Simulation summary

r2SCAN+D3(BJ)+SOC run on TiNb2CN2 (I4/mmm) finished: mean atomic volume = 10.5 A^3/atom
PBEsol run on W3Nb (Pm-3m) finished: enthalpy of formation = 0.50 eV atom⁻¹
PBEsol run on Ga2YN3 (I-4m2) finished: directionally averaged hole effective mass (harmonic mean) = 0.895 m0
PET-OMAD-S (machine-learned potential) run on half-Heusler TiCoSb finished: bulk modulus = 151 GPa
r2SCAN run on RbN3 (R-3m) finished: CBM effective mass = 0.94 m0
PBEsol run on cubic AlAs, under uniaxial strain of +1% in the [001] direction finished: mean atomic volume = 23.0 A^3/atom; vs measured: unstrained AlAs (F-43m): volume = 22.67 Å³/atom (diffraction)
PBEsol run on Cr3Si-type Nb3Sb, uniaxial strain ∥ [001]: -3.6%, transverse dimensions constant finished: average nearest-neighbor distance = 2.642 Å, d_min(Nb–first shell) = 2.524 Å, longest center-to-vertex distance in the Nb coordination polyhedron = 3.192 Å
WC run on NaAg2Sb (Fm-3m) finished: electronic DOS in a window of about ±0.2 eV centered on the Fermi energy = 0.141 states/eV per atom
r2SCAN run on KAuF6 (R-3m) finished: theoretical minimum direct energy gap = 2.695 eV
PBEsol run on white tin (Sn), (001)-plane biaxial strain: -2.4% finished: out-of-plane strain normal to (001) = 1.469 %
PBEsol run on A15 Mo3Ge finished: Hill shear modulus = 130.3 GPa, E_VRH = 334.7 GPa, second-order elastic constant C11 = 471.5 GPa, second-order elastic constant C12 = 152.5 GPa, second-order elastic constant C44 = 113.8 GPa, polycrystalline Poisson's ratio ν (Hill average) = 0.284
PET-MAD-S 1.6 (machine-learned potential) run on calcite-type GaBO3 (R-3c) finished: directionally averaged lattice thermal conductivity κ_L at 300 K = 15.25 W/m·K, phonon thermal conductivity perpendicular to the c-axis at 300 K = 14.70 W/m·K, lattice contribution to the c-axis thermal conductivity at 300 K = 16.34 W/m·K, direction-averaged lattice contribution to the thermal conductivity at 300 K with every element isotopically pure = 15.54 W/m·K